DFT results

BAlPSb (space group No. 25) was studied in PET-OMat-S (machine-learned potential) (remark: without LO-TO splitting), where its highest Γ-point phonon frequency equals 591 cm^-1.
the copper bromide CuBr2 (space group No. 164) was studied in vdW-DF (remark: without LO-TO splitting), where its highest Γ-point phonon frequency equals 154 cm^-1.
TiO2 (anatase) (+0.5% uniaxial strain along [110]) was studied in PBE (remark: without LO-TO splitting), where its highest Γ-point phonon frequency equals 601 cm^-1. Experiment gives unstrained TiO2 (anatase, I41/amd) a highest zone-centre phonon of 639 cm⁻¹ (powder, Raman).
the thorium oxide ThO2 (space group No. 225) (+5.4% shear strain between [001] and [110]) was studied in PET-MAD-S 1.6 (machine-learned potential) (remark: without LO-TO splitting), where its highest Γ-point phonon frequency equals 442 cm^-1. As measured, unstrained ThO2 (Fm-3m) has a highest zone-centre phonon of 465.7 cm⁻¹ (Raman).
rocksalt NbN was studied in MACE-MPA-0 (machine-learned potential) (remark: without LO-TO splitting), where its highest Γ-point phonon frequency equals 363 cm^-1.
Within rev-vdW-DF2, SiH (space group No. 164) (-2% biaxial strain in the (0001) plane) (remark: without LO-TO splitting) is found to have a highest Γ-point phonon frequency of 2123 cm^-1.
Li4GeSiTe6 (space group No. 8) was studied in PET-OMat-S (machine-learned potential) (remark: without LO-TO splitting), where its highest Γ-point phonon frequency equals 374 cm^-1.
Within WC, the Ti-Co-Bi compound TiCoBi (space group No. 216) (remark: without LO-TO splitting) is found to have a highest Γ-point phonon frequency of 229 cm^-1.
Ga2AlPAs2 (space group No. 156) was studied in GFN1-xTB (tight binding) (remark: without LO-TO splitting), where its highest Γ-point phonon frequency equals 363 cm^-1.
the tungsten telluride WTe2 (space group No. 160) was studied in optB88-vdW (remark: without LO-TO splitting), where its highest Γ-point phonon frequency equals 229 cm^-1.
the rhodium lead arsenide Rh4PbAs (space group No. 166) was studied in PET-OMat-S (machine-learned potential) (remark: without LO-TO splitting), where its highest Γ-point phonon frequency equals 279 cm^-1.
Within PET-OMAD-S (machine-learned potential), CaCu5-type SrCu5 (-3% biaxial strain in the (0001) plane) (remark: without LO-TO splitting) is found to have a highest Γ-point phonon frequency of 251 cm^-1.